Simulation summary

- KNa2AuO2 (Pnnm): N12 calculated electronic band gap 2.20 eV
- La2SrSnO6 (R-3): PBEsol+D3(BJ) volume per atom 15.3 Å3/atom
- TiNbRu3Ga (Amm2), +1.5% [001] uniaxial strain: HSEsol D(E) averaged from about 0.2 eV below to about 0.2 eV above E_F 0.109 states/eV per atom, ΔE vs. the undeformed cell 3.302 meV/atom, uniaxial tensile stress (negative in compression) 4.961 GPa
- Na2YSbO4 (P2/m): HSE06 electron band mass 0.45 mₑ
- Ti4Ga3 (P6/mmm): r²SCAN volume per atom 15.6 Å3/atom
- CsBaCl3 (P4/mbm), lattice fixed to that of CsSrCl3: r²SCAN calculated electronic band gap 5.83 eV
- RbNaMg2As2 (P4mm), lattice fixed to that of KNaMg2As2: MN15 calculated electronic band gap 2.92 eV
- RbK2LaBr6 (R3): WC volume per atom 40.1 Å3/atom
- InGaAl2N4 (R-3m): PET-OMAD-S+D3(BJ) (machine-learned potential) directionally averaged lattice thermal conductivity κ_L at room temperature 12.32 W/mK, basal-plane (⊥ c) lattice thermal conductivity at room temperature 13.93 W/mK, κ_ph ∥ c at room temperature 9.115 W/mK, directionally averaged lattice thermal conductivity at room temperature without isotope scattering 12.37 W/mK
- 3R-MoS2 (R3m): r2SCAN+D3(BJ) lowest zone-centre optic mode frequency (negative when imaginary) 289.3 cm^-1, directionally averaged lattice thermal conductivity κ_L at room temperature 67.61 W/mK, basal-plane (⊥ c) lattice thermal conductivity at room temperature 99.55 W/mK, directionally averaged lattice thermal conductivity at room temperature without isotope scattering 80.51 W/mK; vs measured: MoS2 (P63/mmc): thermal conductivity = 50 W/(m K) (multilayer, approximate), thermal conductivity = 105 W/(m K) (in the basal plane, 295 K, beam-offset time-domain thermoreflectance)
- strontium thioaluminate (I422): r²SCAN (remark: without LO-TO splitting) highest-frequency Γ mode without LO–TO splitting 519 cm^-1
- Y4Si3GeO14 (Pm): PBEsol (remark: doubtful) orientationally averaged effective hole mass (harmonic average) 4.283 mₑ